When LiScAlBiO6 (space group R3) ([1-100] axis strained by +3%, remaining dimensions unchanged) is calculated with r²SCAN+SOC, the strain energy is 7.307 meV per atom and the applied uniaxial stress (σ > 0 for tension) is 6.934 GPa.

When TiNbMoZn (space group P4mm) is calculated with LDA, the density of states within about 0.2 eV of the Fermi energy is 0.812 states/eV per atom and the ⟨vF⟩ is 3.010 10⁵ m/s.

We ran r2SCAN on SnSSe (space group I212121) and found that its V/N is 30.8 Å³/atom.

When GaInPSb (space group I212121) is calculated with MACE-MPA-0 (machine-learned potential), the min. optical phonon freq. at Γ (imag. as negative) is 59.54 1/cm.

We ran r²SCAN+D3(BJ)-ATM on CuAlS2 (space group P63/mmc) (+1.2% uniaxial strain along [11-20]) and found that its strain energy is 0.904 meV per atom and its applied uniaxial stress (σ > 0 for tension) is 1.302 GPa.

We ran SCAN0 on MgTe2 (space group Pnnm) and found that its theoretical energy band gap is 2.31 eV.

We ran r2SCAN on hexagonal Al4SiC4 (uniaxially strained by +3% along [1-100]) (remark: without LO-TO splitting) and found that its ω_max(Γ) is 918 1/cm.

We ran RPA@PBEsol on CoPdNi2N (space group P4/mmm) (remark: doubtful: it includes the strain energy of another functional's geometry) and found that its E_f is 0.01 eV atom⁻¹.

We ran PBEsol on SrCuPF (space group P4/nmm) (using the SrCuAsF cell parameters) and found that its density of states within about 0.2 eV of the Fermi energy is 0.344 states/eV per atom.

We ran PBEsol on La2PdIrMg4 (space group Amm2) and found that its E_f is -0.46 eV atom⁻¹.

When Hf2AlO (space group P63/mmc) is calculated with MACE-MPA-0 (machine-learned potential), the E_f is -1.34 eV atom⁻¹.

When Ag2Au (space group I4/mmm) is calculated with PBEsol, the density of states within about 0.2 eV of the Fermi energy is 0.284 states/eV per atom and the ⟨vF⟩ is 11.57 10⁵ m/s.

When TaWSi2 (space group Amm2) is calculated with PET-OMat-S (machine-learned potential) (remark: without LO-TO splitting), the ω_max(Γ) is 457 1/cm.

We ran vdW-DF-cx on montroydite (HgO) (space group Pnma) (remark: doubtful: it relaxed to a cell whose proportions differ from the given one's by over 8%; without LO-TO splitting) and found that its ω_max(Γ) is 460 1/cm.

When Li3YAs2 (space group P-3m1) is calculated with PBEsol, the E_f is -1.02 eV atom⁻¹.

When Ti2MoVN4 (space group P3m1) (using the Cr2MoVN4 cell parameters) is calculated with PBEsol+DMFT, the largest long-lived d-shell local moment in the paramagnetic state is 0.305 μ_B, the maximum instantaneous local moment of a d shell is 1.771 μ_B and the mass enhancement factor is 1.243.

When InBN2 (space group P-4m2) (uniaxially strained by -1.5% along [001]) is calculated with r2SCAN, the theoretical lowest direct band-gap energy E_dir is 1.230 eV.

When ordered Cd0.2Hg0.8Se (space group I-4m2) is calculated with optPBE-vdW, the E_f is -0.21 eV atom⁻¹.

Measurements on CuInO2 (R-3m) find a highest zone-centre phonon of 678 cm⁻¹ (3-layer polytype, powder, Raman). When delafossite CuInO2 (space group R-3m) is calculated with MACE-MPA-0 (machine-learned potential) (remark: without LO-TO splitting), the ω_max(Γ) is 581 1/cm.

We ran PBEsol on AlB2N3 (space group P-4m2) (ε_biax = +0.5% in the (001) plane) (remark: without LO-TO splitting) and found that its ω_max(Γ) is 1143 1/cm.

When VIr3 (space group P63/mmc) is calculated with r2SCAN, the min. optical phonon freq. at Γ (imag. as negative) is 85.11 1/cm.

When CsRbSrSe2O8 (space group R3m) is calculated with PBEsol, the E_f is -1.60 eV atom⁻¹.

When Pt3Au6ZnHg2 (space group Cmm2) (ε_biax = -1% in the (100) plane) is calculated with HSE06 (remark: doubtful), the strain energy is 1.501 meV per atom.

We ran r²SCAN0 on B3PAsSb (space group P3m1) (-1.5% biaxial strain in the (0001) plane) and found that its theoretical energy band gap is 1.70 eV.

When SrMgCdAs2O8 (space group R3) is calculated with r2SCAN, the density is 5.084 g/cm3, the ⟨dNN⟩ is 1.845 Å, the length of lattice vector a is 5.163 Å, the c lattice constant is 21.32 Å, the average distance between Mg and its 6 nearest neighbours is 2.110 Å and the average distance between Cd and its 6 nearest neighbours is 2.288 Å.

When RhIn2 (space group I4/mcm) is calculated with HSE06 (remark: doubtful), the density of states within about 0.2 eV of the Fermi energy is 0.410 states/eV per atom.

We ran HSE06 on NbAgCo4 (space group F-43m) (using the NbAgCu4 cell parameters) (remark: doubtful: the run may have ended in a false, metastable or unconverged electronic or spin state) and found that its min. optical phonon freq. at Γ (imag. as negative) is -327.9 1/cm.

When SnGe2Si3N8 (space group R-3m) is calculated with r2SCAN, the min. optical phonon freq. at Γ (imag. as negative) is 180.3 1/cm, the average κL at 300 K is 36.61 W/m-K, the lattice thermal conductivity perpendicular to the c axis at 300 K is 34.95 W/m-K, the κL,c(300 K) is 39.93 W/m-K and the average lattice thermal conductivity of the isotopically pure crystal at 300 K is 38.73 W/m-K.

When Sr2YAgSe4 (space group P2/m) (under 8 GPa) is calculated with PET-OMAD-S (machine-learned potential), the V/N is 23.4 Å³/atom.

When Ca3SbIBr2 (space group P4/mmm) is calculated with PBEsol, the elastic Debye temperature θD is 235.0 K.

We ran PBEsol on InGa5Al2Sb8 (space group R3m) and found that its C44 is 25.35 GPa, its Poisson's ratio νH in the Hill approximation is 0.265, its estimated Vickers hardness (empirical correlation) is 4.253 GPa, its longitudinal sound velocity vl (polycrystalline) is 4.091 km/s, its vt (polycrystal) is 2.315 km/s and its elastic Debye temperature θD is 248.2 K.

We ran PBEsol on Na2LiAc3Sb3H3 (space group R32) and found that its E_f is -0.75 eV atom⁻¹.